Computed values

Task: estimate the GW (G0W0 from PBE) result for rocksalt PbTe (space group Fm3̄m).
Answer: theoretical direct band gap 1.128 eV
As measured, it has a smallest direct gap of 0.32 eV (rocksalt, 300 K).

Q: What does PBE+U give for EuMn₆Sn₄Ge₂ (space group P6/mmm)?
A: The net magnetic moment μ is 0.51 μB per atom.

Task: estimate the SevenNet-l3i5+D3(BJ) (machine-learned potential) result for Ga₄Te₂SeS (space group P3m1).
Answer: G_VRH 10.01 GPa, aggregate Young's modulus Y (VRH) 26.63 GPa, C11 55.69 GPa, C12 27.88 GPa, C13 13.87 GPa and C33 30.47 GPa

Task: estimate the PBEsol result for AlB2N2P (space group Imm2) (-2.4% biaxial strain in the (001) plane).
Answer: cell length a 2.497 angstrom, unit-cell parameter b 4.117 angstrom, unit-cell edge length c 14.65 angstrom, mass density 2.372 g/cm^3, avg. NN distance r_NN 1.587 angstrom and minimum first-shell distance around Al 1.858 angstrom

Task: estimate the PBEsol result for SrCd₂As₂ (space group P3̄m1) (+3% uniaxial strain along [1-100]).
Answer: energy relative to the unstrained structure 5.780 meV per atom and σ (uniaxial, tension positive) 2.563 GPa

Task: estimate the PET-OMat-S+D3(BJ) (machine-learned potential) result for hexagonal ZnSe (+1.5% biaxial strain in the (0001) plane).
Answer: energy relative to the unstrained structure 3.900 meV per atom and average in-plane normal stress (+ tensile, − compressive) 1.809 GPa

Q: What does SCAN give for cubic CsGeI₃ (space group Pm3̄m)?
A: The V/N is 41.2 Å³/atom.
In the lab, CsGeI3 (R3m) shows a volume of 42.79 Å³/atom (293 K, diffraction).

Q: What does r²SCAN give for TaVN2 (space group P-6)?
A: The density of states within about 0.4 eV of the Fermi energy is 0.222 states/eV per atom.

Q: What does PBE give for a sheet of PbSnI₄?
A: The electron affinity is 3.96 eV.

Task: estimate the rev-vdW-DF2 result for ordered Sn₀.₂₅Ge₀.₇₅Se (space group Pm) (-3.6% uniaxial strain along [010]).
Answer: longest center-to-vertex distance in the Ge coordination polyhedron 2.631 angstrom and average transverse strain 1.635 %

Q: What does PET-OMat-S (machine-learned potential) give for HfWN₂ (space group P6̄m2)?
A: The bulk modulus K is 307 GPa.

Task: estimate the r²SCAN result for SnP₃ (space group R3̄m) (at 4 GPa).
Answer: theoretical electronic band gap 0.00 eV

Q: What does PBEsol give for α-Ga (-1% biaxial strain in the (100) plane)?
A: The unit-cell parameter b is 7.556 angstrom and the unit-cell edge length c is 4.432 angstrom.
In the lab, Ga (Cmce) shows a = 4.523, b = 7.661, c = 4.524 Å (diffraction, on the paper's own axes).

Task: estimate the PBE result for K4SbVO6 (space group P3).
Answer: mass density 3.277 g/cm^3, avg. NN distance r_NN 2.122 angstrom, cell length a 6.170 angstrom, unit-cell edge length c 6.534 angstrom and average nearest-neighbor distance at the 3-coordinate V site 1.706 angstrom

Q: What does PET-OMat-S (machine-learned potential) give for HfNbO₄ (space group R3̄m) (-3% biaxial strain in the (0001) plane, other dimensions held)?
A: The energy relative to the unstrained structure is 39.78 meV per atom and the average in-plane normal stress (+ tensile, − compressive) is -20.68 GPa.

Task: estimate the PBE result for BaSrHf2O6 (space group Pmm2).
Answer: cell length a 4.176 angstrom, unit-cell parameter b 5.910 angstrom, unit-cell edge length c 5.913 angstrom, mass density 7.714 g/cm^3, avg. NN distance r_NN 2.244 angstrom and minimum first-shell distance around Ba 2.948 angstrom